Q: What does r2SCAN meta-GGA give for a (010)-oriented surface of Ge<sub>2</sub>MnPd<sub>3</sub> (space group Pmc2<sub>1</sub>)?
A: The specific surface energy is 1.25 J/m^2.

Task: estimate the r²SCAN+rVV10 result for InS<sub>3</sub>Si (space group P-31m).
Answer: BTE-calculated LTC along the a axis at 300 K using r2SCAN 6.85 W/m-K, phonon thermal conductivity along b at 300 K from r²SCAN Boltzmann transport calculations 6.85 W/m-K, phonon thermal conductivity along the c axis at 300 K from r2SCAN Boltzmann transport calculations 2.12 W/m-K, phonon mean-free-path at a normalised accumulated thermal conductivity of 0.5 at 300 K (Peierls–Boltzmann equation, r²SCAN) 92.0 nm, average lattice thermal conductivity κ<sub>L</sub> at 300 K without isotope scattering (Boltzmann transport equation, r2SCAN) 5.30 W/m-K and 4ph scattering rate Γ<sub>4ph</sub> normalised by the total rate for heat-carrying modes at 300 K (BTE with r2SCAN force constants) 6.3 %

Task: estimate the HSE06 hybrid DFT result for O<sub>9</sub>SrTi<sub>4</sub> (space group P4/n).
Answer: calculated direct band gap 4.69 eV, calculated SOC-corrected band gap 4.68 eV, ρ<sub>calc</sub> 3.61 g cm⁻³ and decomposition energy (negative if stable) 103 meV per atom

Task: estimate the HISS result for CuCd2GaSe4 (space group I-42m).
Answer: HISS-predicted energy gap 1.75 eV and calculated HISS minimum direct gap minus fundamental gap 0.00 eV

Task: estimate the r2SCAN meta-GGA result for Sb<sub>2</sub>Se<sub>5</sub>Sn<sub>2</sub> (space group P-3m1).
Answer: ΔE<sub>f</sub> -0.33 eV/atom
When Sb2Se5Sn2 (phase not stated) is measured, the formation enthalpy is -0.3899 eV/atom (298 K, EMF).

Task: estimate the r²SCAN+U result for o-ytterbium manganite (remark: the magnetic order is undecided).
Answer: total magnetic moment per atom 0.60 μB per atom

Task: estimate the HSE06, on the structure from r²SCAN result for Ca<sub>3</sub>GaN<sub>3</sub> (space group P2<sub>1</sub>/c).
Answer: optical dielectric constant ε<sub>∞</sub> calculated with HSE06 5.40

Task: estimate the r²SCAN, from the optical spectrum result for ScAl2B6 (space group P6/mmm).
Answer: Drude plasma frequency 5.75 eV

Task: estimate the r²SCAN, from the optical spectrum result for LaN<sub>3</sub>Re (space group R-3c).
Answer: Drude plasma frequency 5.33 eV

Q: What does r2SCAN meta-GGA give for Ti4NbC4 (space group I4/m)?
A: The electrical resistivity of a square nanowire 8 nm wide at 300 K (r2SCAN, with any SOC correction) is 42.6 micro-ohm cm, the electron Drude lifetime τ<sub>D</sub> at T = 300 K from r2SCAN, with spin–orbit correction if any is 11.2 fs, the phonon contribution to the resistivity at 77 K from Ziman's formula with the r2SCAN functional and any spin-orbit coupling (SOC) correction is 2.73 micro-ohm cm, the ħω_p (r2SCAN, incl. any SOC correction) is 3.69 eV, the r2SCAN phonon-limited temperature coefficient of resistivity α at 300 K with any correction for spin-orbit coupling is 0.473 % per K and the ratio of the largest to the smallest principal resistivity is 1.58.

Q: What does r²SCAN+rVV10 give for In<sub>2</sub>LiTl (space group Fm-3m)?
A: The ΔE<sub>f</sub> is -0.04 eV/atom.

Task: estimate the GGA-PBEsol result for OsRu<sub>3</sub> (space group P6<sub>3</sub>/mmc).
Answer: ΔE<sub>f</sub> -0.01 eV/atom

Task: estimate the r2SCAN meta-GGA result for a (331)-oriented surface of AlNi<sub>2</sub>Ta (space group Fm-3m) (non-spin-polarized).
Answer: specific surface energy 2.34 J/m^2

Q: What does r2SCAN meta-GGA give for Sc5O7 (space group C2/m)?
A: The logarithmic average phonon frequency ω<sub>log</sub> is 40.8 meV and the electron–phonon coupling constant times mean square phonon energy in r2SCAN is 605 meV².

Task: estimate the r2SCAN meta-GGA result for beta-lithium phosphate.
Answer: average volume per atom 9.6 Å³/atom
When Li3PO4 (Pmn21) is measured, the volume is 9.72 Å³/atom (diffraction).

Q: What does r2SCAN meta-GGA give for a (11-22)-oriented surface of O<sub>6</sub>SrTeTi (space group P312)?
A: The specific surface energy is 0.92 J/m^2.

Q: What does r²SCAN+rVV10, from the optical spectrum give for Sb<sub>3</sub>Te<sub>2</sub> (space group R-3m)?
A: The Drude plasma frequency is 5.07 eV.

Q: What does Boltzmann equation in the hybrid HSE06 give for N<sub>2</sub>O<sub>3</sub>Ti<sub>3</sub> (space group Cmcm)?
A: The relative coherence contribution to the lattice thermal conductivity at 300 K (BTE, HSE06) is 6.38 %, the ratio of κ<sub>L</sub> along the most conductive direction to that along the least conductive at 300 K (Boltzmann transport, HSE06) is 1.22, the min. principal κ<sub>L</sub> (300 K, BTE, HSE06) is 9.10 W/m-K, the avg. phonon linewidth/frequency (300 K, BTE, HSE06) is 2.78 %, the direction-averaged lattice thermal conductivity κ<sub>lat</sub> at 300 K from the HSE06 phonon BTE is 10.34 W/m-K and the directionally averaged HSE06 κ<sub>L</sub> at 300 K with 20 nm grains is 4.01 W/m-K.

Task: estimate the derived from AMSET without the carriers' screening of phonons (r²SCAN's bands fitted to HSE06's, with spin-orbit coupling), and from the phonons' Boltzmann equation (r²SCAN) result for BaS<sub>3</sub>Te (space group Pnma).
Answer: figure of merit zT at 600 K and optimal electron doping, with κ<sub>l</sub> scaled from its 300 K value 0.365

Task: estimate the r2SCAN meta-GGA result for β-thorium silicate.
Answer: bulk modulus K 164 GPa

Task: estimate the r2SCAN meta-GGA result for CuLaRh (space group Imma).
Answer: total magnetic moment per atom 0.00 μB per atom

Task: estimate the r²SCAN with independent particles and HSE06's gap, at 589 nm result for Ba<sub>2</sub>Si<sub>3</sub>O<sub>8</sub> (dibarium trisilicate) (space group P2<sub>1</sub>/c) (gap: HSE06, wavelength: 589, thickness: 500).
Answer: real part of the refractive index at 589 nm (provided the direct gap exceeds the photon energy) 1.635 and double refraction at 589 nm (if that is longer than the direct-gap wavelength) 0.022

Q: What does r2SCAN meta-GGA give for Gd2MgO4 (space group Pnma)?
A: The average volume per atom is 13.3 Å³/atom.

Task: estimate the r2SCAN meta-GGA result for FeIr<sub>2</sub> (space group Immm).
Answer: ρ<sub>calc</sub> 17.98 g cm⁻³, decomposition energy (negative if stable) 94 meV per atom, cohesive energy per atom 6.33 eV/atom and N(E<sub>F</sub>) 0.95 per eV per atom

Q: What does r²SCAN+rVV10, with faces that a learned potential relaxed and DFT didn't give for SnHgCu₂Te₄ (space group I4̄2m)?
A: The E<sub>f</sub> (5 nm NP, from slabs relaxed by MLIP, not DFT) is -0.056 eV/atom.

Q: What does r²SCAN+U give for Bi4MnFe3O12 (space group P1)?
A: The ρ<sub>calc</sub> is 8.27 g cm⁻³ and the decomposition energy (negative if stable) is 17 meV per atom.

Q: What does phonons alone in PBEsol, at 300 K give for ErNi4P2 (space group P42/mnm)?
A: The electron MFP at 300 K is 4.5 nm.

Task: estimate the r2SCAN meta-GGA result for antiperovskite IK<sub>3</sub>O.
Answer: percentage of the positive CTE contribution offset by negative-Grüneisen modes at 300 K (r2SCAN) 0.00 %

Task: estimate the HSE06 hybrid DFT result for K3PaO4 (space group Cmmm).
Answer: calculated direct band gap 4.63 eV, calculated SOC-corrected band gap 4.48 eV, ρ<sub>calc</sub> 4.68 g cm⁻³ and decomposition energy (negative if stable) 28 meV per atom

Q: What does HSE06 hybrid DFT give for K<sub>2</sub>PbO<sub>3</sub> (potassium plumbate) (space group Cmc2<sub>1</sub>)?
A: The calculated direct band gap is 2.80 eV.

Task: estimate the G0W0 with spin-orbit coupling result for AuBiO<sub>2</sub> (space group P2<sub>1</sub>/m).
Answer: calculated electronic band gap 1.77 eV

Task: estimate the GGA-PBEsol result for AlHf<sub>3</sub>O (space group Cmcm).
Answer: ρ<sub>calc</sub> 11.85 g cm⁻³, decomposition energy (negative if stable) 30 meV per atom and N(E<sub>F</sub>) 0.52 per eV per atom